Computed values

At the PET-MAD-S 1.6 (machine-learned potential) level, F3Li2Na (P2/m) shows a volume of 10 Å^3/atom.
At the GGA-PBE level, Br2CsRb (P-3m1) shows a formation energy of -1.8 eV/atom.
According to PET-MAD-S 1.6 (machine-learned potential), rock-salt AsIn (remark: without LO-TO splitting) has a highest-frequency Γ mode without LO–TO splitting of 105 1/cm. In experiments on AsIn (F-43m), the highest zone-centre phonon is 215 cm⁻¹ (polycrystal, far-infrared reflectivity).
At the DFT-LDA level, BN (Fmm2) (+1.2% axial strain in the [100] direction) shows a direction-averaged hole mass mh (harmonic mean) of 0.902 m₀, an energy relative to the unstrained structure of 3.312 meV/atom and a longitudinal stress in uniaxial tension (+) or compression (−) of 9.948 GPa.
According to PET-OMat-S (machine-learned potential), AgAl (P-6m2) (-1.6% biaxial strain in the (0001) plane) has an energy relative to the unstrained structure of 3.592 meV/atom and a mean in-plane stress (negative in compression) of -2.415 GPa.
At the PET-OMAD-S+D3(BJ) (machine-learned potential) level, InGaO3 (R-3) (+2.4% biaxial strain in the (0001) plane) shows an energy relative to the unstrained structure of 14.52 meV/atom and a mean in-plane stress (negative in compression) of 8.440 GPa.
At the GGA-PBE level, CdZn2Se2Te (Imm2) shows a N(E) within ~0.2 eV of EF of 0.198 states/eV per atom.
According to GGA-PBEsol, AsInNSb (P3m1) (remark: without LO-TO splitting) has a highest-frequency Γ mode without LO–TO splitting of 449 1/cm.
At the GGA-PBE level, CaCu5-type LaNi5 (P6/mmm) shows a volume of 14 Å^3/atom. Experimentally, LaNi5 (P6/mmm) has a volume of 14.42 Å³/atom (diffraction).
According to MACE-MPA-0 (machine-learned potential), AsLi2NbO6 (R3) has a formation energy of -2.1 eV/atom.
According to GGA-PBEsol, Cd5HgS2Se4 (P3m1) has a volume of 27 Å^3/atom.
According to HSE06@PBE, ClISr (F-43m) has a calculated smallest valence-to-conduction band gap at the same k-point of 5.337 eV.
At the PBE+D3(BJ) level, SnTe4Zr (P3m1) (+1.6% (0001) biaxial strain) shows a volume of 31 Å^3/atom.
According to GGA-PBE, CuAu-ordered AsGa2P has a volume of 22 Å^3/atom.
According to GGA-PBE, Au2AsPO8 (C2) (+0.5% biaxial strain in the (001) plane) has an energy relative to the unstrained structure of 0.018 meV/atom and a mean in-plane stress (negative in compression) of 0.257 GPa.
At the RPBE level, Zr4CN3 (Cmmm) (-0.75% biaxial strain in the (001) plane) shows a N(E) within ~0.2 eV of EF of 0.288 states/eV per atom.
According to DFT-LDA, SrAl2HfO6 (Imm2) has a calculated smallest valence-to-conduction band gap at the same k-point of 3.879 eV.
According to GGA-PBE, Al2GaGeMn2 (P4mm) has a net spin moment of 0.6 μB per atom.
According to PBE+D3, Cd5MgS6 (Cm) has an average electron effective mass of 0.15 m₀.
According to GGA-PBEsol, γ-MoC (P-6m2) has a N(E) within ~0.2 eV of EF of 0.212 states/eV per atom, a mean Fermi velocity ⟨vF⟩ of 5.664 10⁵ m/s, a Voigt–Reuss–Hill shear modulus of 258.6 GPa, a Young's modulus (Voigt–Reuss–Hill average) of 630.2 GPa, a second-order elastic constant C11 of 657.9 GPa and a second-order elastic constant C12 of 224.5 GPa.
At the MACE-MPA-0 (machine-learned potential) level, Co3Cu3FeW (P-4m2) (remark: without LO-TO splitting) shows a highest-frequency Γ mode without LO–TO splitting of 250 1/cm.
According to GGA-PBE, CoGe4NiPd2 (Pm) (at a pressure of 6 GPa) has a calculated electronic band gap of 0.0 eV.
At the PET-OMat-S (machine-learned potential) level, Ti2AlC MAX phase (P63/mmc) shows a volume of 14 Å^3/atom.
At the PET-OMat-S (machine-learned potential) level, Au3PdSn4 (P2/m) shows a Voigt–Reuss–Hill shear modulus of 15.57 GPa and a Young's modulus (Voigt–Reuss–Hill average) of 43.54 GPa.